Calculated properties

At the SevenNet-0 (machine-learned potential) level, Cd2MgSeTe2 (Immm) shows a GH of 16.80 GPa, an E_Hill of 45.36 GPa, a Poisson's ratio (Voigt–Reuss–Hill average) of 0.350, a longitudinal sound speed in the polycrystalline material of 3.461 km/s, a S-wave velocity of the polycrystalline material of 1.663 km/s and a θD^el of 186.6 K.

At the PET-OMat-S (machine-learned potential) level, Sn3P4 (P-43m) shows a GH of 27.21 GPa, an E_Hill of 66.33 GPa, an elastic stiffness constant C11 of 64.41 GPa, an elastic stiffness constant C12 of 26.82 GPa, an elastic stiffness constant C44 of 34.86 GPa and a Poisson's ratio (Voigt–Reuss–Hill average) of 0.219.

At the SevenNet-0 (machine-learned potential) level, Ga5N2P2Sb (R3m) shows a GH of 15.53 GPa, an E_Hill of 42.91 GPa, an elastic stiffness constant C11 of 83.07 GPa, an elastic stiffness constant C12 of 52.88 GPa, an elastic stiffness constant C13 of 45.85 GPa and an elastic stiffness constant C33 of 89.06 GPa.

At the MACE-MPA-0 (machine-learned potential) level, Ga4Ti2Hf (Immm) shows a GH of 57.45 GPa, an E_Hill of 149.1 GPa, a Poisson's ratio (Voigt–Reuss–Hill average) of 0.297, a longitudinal sound speed in the polycrystalline material of 5.025 km/s, a S-wave velocity of the polycrystalline material of 2.699 km/s and a θD^el of 351.4 K.

At the PET-OMAD-S (machine-learned potential) level, Mg4Na2KCsP4 (I4mm) shows a GH of 14.64 GPa, an E_Hill of 36.73 GPa, an elastic stiffness constant C11 of 64.41 GPa, an elastic stiffness constant C12 of 14.84 GPa, an elastic stiffness constant C13 of 14.66 GPa and an elastic stiffness constant C33 of 26.57 GPa.

At the r2SCAN level, Mg4CdS3Te2 (Imm2) shows a GH of 16.77 GPa, an E_Hill of 45.25 GPa, a Poisson's ratio (Voigt–Reuss–Hill average) of 0.349, a longitudinal sound speed in the polycrystalline material of 4.576 km/s and a S-wave velocity of the polycrystalline material of 2.205 km/s.

According to r²SCAN+D3(BJ), SiP (R-3m) has a GH of 34.64 GPa, an E_Hill of 82.60 GPa, an elastic stiffness constant C11 of 186.8 GPa, an elastic stiffness constant C12 of 35.48 GPa and an elastic stiffness constant C13 of 8.97 GPa.

According to SevenNet-l3i5 (machine-learned potential), MoAu5 (P-62m) has a GH of 17.81 GPa, an E_Hill of 50.98 GPa, an elastic stiffness constant C11 of 155.1 GPa, an elastic stiffness constant C12 of 112.1 GPa, an elastic stiffness constant C13 of 112.8 GPa and an elastic stiffness constant C33 of 129.4 GPa.

According to SevenNet-0 (machine-learned potential), Ni7Ta (Fm-3m) has a GH of 59.14 GPa, an E_Hill of 162.2 GPa, an elastic stiffness constant C11 of 252.6 GPa, an elastic stiffness constant C12 of 189.5 GPa, an elastic stiffness constant C44 of 89.99 GPa and a Poisson's ratio (Voigt–Reuss–Hill average) of 0.372.

At the MACE-MPA-0 (machine-learned potential) level, Pd3Si (Pm-3m) (at the lattice parameters of Ni3Si) shows a GH of 196.7 GPa, an E_Hill of 545.4 GPa, an elastic stiffness constant C11 of 943.5 GPa, an elastic stiffness constant C12 of 730.1 GPa, an elastic stiffness constant C44 of 295.9 GPa and a Poisson's ratio (Voigt–Reuss–Hill average) of 0.387.

At the PET-OMat-S (machine-learned potential) level, Ti3Co5 (P4/mmm) shows a GH of 65.90 GPa, an E_Hill of 173.4 GPa, an elastic stiffness constant C11 of 227.6 GPa, an elastic stiffness constant C12 of 139.5 GPa, an elastic stiffness constant C13 of 111.3 GPa and an elastic stiffness constant C33 of 231.3 GPa.

At the r2SCAN level, Ga2SrP2 (P6_3/mmc) shows a GH of 50.35 GPa, an E_Hill of 121.1 GPa, an elastic stiffness constant C11 of 135.3 GPa, an elastic stiffness constant C12 of 37.37 GPa and an elastic stiffness constant C13 of 32.12 GPa.

According to EAM (force field), Fe4Pt3Ni (Pmmm) has a GH of 46.91 GPa, an E_Hill of 129.7 GPa, a Poisson's ratio (Voigt–Reuss–Hill average) of 0.383, a longitudinal sound speed in the polycrystalline material of 4.105 km/s, a S-wave velocity of the polycrystalline material of 1.789 km/s and a θD^el of 260.7 K.

According to MACE-MPA-0 (machine-learned potential), PtPd3CoAl5 (Pmm2) has a GH of 49.92 GPa, an E_Hill of 136.3 GPa, a Poisson's ratio (Voigt–Reuss–Hill average) of 0.365, a longitudinal sound speed in the polycrystalline material of 5.256 km/s, a S-wave velocity of the polycrystalline material of 2.423 km/s and a θD^el of 338.6 K.

Experiment gives SnBaO3 (Pm-3m) at ambient pressure a shear modulus of 99.9 GPa (polycrystal, 95% dense, ultrasonic pulse-echo). Experiment gives SnBaO3 (cubic, Pm-3m) at ambient pressure a Young's modulus of 244 GPa (ceramic, 298 K, about 95% dense) and a Poisson's ratio of 0.22 (ceramic, 298 K, about 95% dense, derived from measured E and G). According to rigid-ion Morse (force field), SnBaO3 (Pm-3m) (P = 12 GPa) has a GH of 111.1 GPa, an E_Hill of 283.2 GPa, an elastic stiffness constant C11 of 363.2 GPa, an elastic stiffness constant C12 of 132.3 GPa, an elastic stiffness constant C44 of 108.3 GPa and a Poisson's ratio (Voigt–Reuss–Hill average) of 0.275.

At the MACE-MPA-0 (machine-learned potential) level, NiV3N (Pm-3m) (at the lattice parameters of V3PtN) shows a GH of 81.96 GPa, an E_Hill of 214.8 GPa, an elastic stiffness constant C11 of 334.7 GPa, an elastic stiffness constant C12 of 115.7 GPa, an elastic stiffness constant C44 of 67.43 GPa and a Poisson's ratio (Voigt–Reuss–Hill average) of 0.310.

According to PBEsol, Sr3GeS (Pm-3m) has a GH of 22.36 GPa, an E_Hill of 55.04 GPa, an elastic stiffness constant C11 of 91.92 GPa, an elastic stiffness constant C12 of 5.17 GPa, an elastic stiffness constant C44 of 13.86 GPa and a Poisson's ratio (Voigt–Reuss–Hill average) of 0.231.

At the SevenNet-l3i5 (machine-learned potential) level, Zn4CuMgO6 (P3) shows a GH of 28.52 GPa, an E_Hill of 79.18 GPa, an elastic stiffness constant C11 of 162.8 GPa, an elastic stiffness constant C12 of 109.8 GPa, an elastic stiffness constant C13 of 91.58 GPa and an elastic stiffness constant C33 of 153.7 GPa.

At the PBEsol level, LuKTe2 (R-3m) shows a GH of 19.51 GPa, an E_Hill of 48.44 GPa, an elastic stiffness constant C11 of 61.68 GPa, an elastic stiffness constant C12 of 16.11 GPa and an elastic stiffness constant C13 of 18.81 GPa.

According to PET-OMat-S (machine-learned potential), Cd3Hg2Se3Te2 (R3m) has a GH of 14.07 GPa, an E_Hill of 37.61 GPa, an elastic stiffness constant C11 of 61.59 GPa, an elastic stiffness constant C12 of 28.51 GPa, an elastic stiffness constant C13 of 24.98 GPa and an elastic stiffness constant C33 of 65.81 GPa.

According to MACE-MPA-0 (machine-learned potential), Mo4AlTi3Nb8 (Pm-3m) has a GH of 27.17 GPa, an E_Hill of 77.11 GPa, an elastic stiffness constant C11 of 236.4 GPa, an elastic stiffness constant C12 of 120.0 GPa, an elastic stiffness constant C44 of 15.39 GPa and a Poisson's ratio (Voigt–Reuss–Hill average) of 0.419.

According to PET-OMat-S (machine-learned potential), Ag4Sc5Si (P4/mmm) has a GH of 13.35 GPa, an E_Hill of 37.95 GPa, an elastic stiffness constant C11 of 83.56 GPa, an elastic stiffness constant C12 of 81.40 GPa, an elastic stiffness constant C13 of 74.04 GPa and an elastic stiffness constant C33 of 94.72 GPa.

Experiment gives NbO2 (tetragonal, I41/a) a shear modulus of 97.19 GPa (296 K, Hill average from single-crystal constants, ultrasonic pulse), a Poisson's ratio of 0.319 (296 K, Hill average from single-crystal constants, ultrasonic pulse), a longitudinal speed of sound of 7.877 km/s (298 K, Hill average from single-crystal constants, ultrasonic pulse) and a transverse speed of sound of 4.041 km/s (296 K, Hill average from single-crystal constants, ultrasonic pulse). According to SevenNet-l3i5 (machine-learned potential), rutile NbO2 (P4_2/mnm) has a GH of 77.88 GPa, an E_Hill of 210.6 GPa, a ΔE relative to I41/a of 27.86 meV per atom, a Poisson's ratio (Voigt–Reuss–Hill average) of 0.352, a longitudinal sound speed in the polycrystalline material of 7.765 km/s and a S-wave velocity of the polycrystalline material of 3.712 km/s.

According to MACE-MPA-0+D3(BJ) (machine-learned potential), NbSeBr2 (C2) (remark: doubtful: it relaxed to a cell whose proportions differ from the given one's by over 8%) has a GH of 25.54 GPa, an E_Hill of 61.19 GPa and a Poisson's ratio (Voigt–Reuss–Hill average) of 0.198.